## Ta2W (space group Fmmm)
LDA results
average DOS within approximately ±0.2 eV of the Fermi level: 0.870 states/eV per atom
avg. Fermi velocity vF: 6.007 10⁵ m/s

## ordered Ge0.875Si0.125 (space group P3m1), (0001) biaxial strain, ε = +3%
PBEsol results
cell volume per atom: 23.6 A^3/atom

## Pb2TiSnO6 (space group I4mm), (001) biaxial strain, ε = +1.6%
r2SCAN results
cell volume per atom: 13.3 A^3/atom

## CuAu-ordered GaP0.5As0.5
SevenNet-0 (machine-learned potential) results
cell volume per atom: 22.1 A^3/atom

## Ag2CrSnO5 (space group P1)
PBE+U results
largest single-site spin moment (m_max): 2.180 Bohr magnetons

## FePt (space group P-6m2)
PW91 results
calculated band gap: 0.00 eV
experiment: FePt (P4/mmm): band gap = 0 eV (metallic, no gap)

## wurtzite InSb (space group P63mc), -1% biaxial strain in the (11-20) plane
revPBE+D3(BJ) results
cell volume per atom: 34.4 A^3/atom
experiment: unstrained InSb (F-43m): volume = 33.98 Å³/atom (diffraction)

## Li8SrCaB4O12 (space group P2/m), sheared by +1.5% between the [001] and [010] axes
PBE results
strain energy Es: 0.214 meV/atom
stress in shear: 0.406 GPa